First-principles data

magnesium hexafluorostannate (space group #149) by LDA => cell volume per atom 11.9 Å^3/atom
Mg4SeTe3 (space group I-42m), +1.6% biaxial strain in the (001) plane, other dimensions held by r2SCAN => calculated direct band gap 2.750 eV
TiYC (space group #129) by r²SCAN+SOC => D(E) averaged from about 0.2 eV below to about 0.2 eV above E_F 0.711 states/eV per atom
Bi₂Sn₂TeS₄ (space group #8) by SevenNet-l3i5 (machine-learned potential) => maximum zone-centre vibrational frequency of the computational cell 215.1 1/cm, energy of mixing ΔE_mix (reference states: Sn₂Bi₂Te₅ and Sn₂Bi₂S₅, both in space group Cm) 1.269 meV/atom
Ga₂MoVTa₂ (space group #115) by HSE06 => minimum optical phonon frequency ω_min at the Γ point (imaginary modes negative) 57.04 1/cm
Mg₂CaSb₂ (space group #164), 2 GPa by PBEsol => relative volume variation -4.226 %
TlKH₂F₄ (space group #97) by LDA => E_f -2.18 eV/atom
Au₂AgTeSe₃Br (space group #8) by r2SCAN => cell length a 9.562 Å, cell parameter along the b axis 8.299 Å, cell parameter along the c axis 5.694 Å, mass per unit volume 7.011 g/cc, average distance from each atom to its closest neighbor 2.534 Å, β (conventional cell) 97.32 °
CuPd₃Fe₂ (space group #123), lattice parameters set to Fe₂Pd₃Au values by WC => D(E) averaged from about 0.2 eV below to about 0.2 eV above E_F 0.735 states/eV per atom, spin polarization ratio near the Fermi energy -53.44 %, maximum local spin moment 3.091 Bohr magnetons
Ba2Cu3AgO4 (space group C2/m), -2% uniaxial strain along [010] by r2SCAN => cell volume per atom 16.9 Å^3/atom
Ca₃GeF₂ (space group #63) by PET-MAD-S 1.6 (machine-learned potential) => K_0 42 GPa
alpha-boron (space group #166), under uniaxial strain of +2.25% in the [11-20] direction, other dimensions fixed by PBEsol => calculated electronic band gap 1.46 eV; vs measured: unstrained B (phase not stated): band gap = 1.5 eV (300 K)
Cd₂Co₃B₂ (space group #65) by PBEsol => E_f -0.03 eV/atom
Ca2AuSn (space group P4/mmm) by r²SCAN+SOC => D(E) averaged from about 0.2 eV below to about 0.2 eV above E_F 0.381 states/eV per atom
zirconium germanate (space group #141), -0.5% (001) biaxial strain by PBEsol (remark: without LO-TO splitting) => highest optical phonon frequency at Γ 890 1/cm; vs measured: unstrained ZrGeO4 (I41/a): highest zone-centre phonon = 802 cm⁻¹ (powder, Raman spectroscopy)
ZnFeLu₂O₆ (space group #148) by PBEsol => magnetic moment 0.20 μB per atom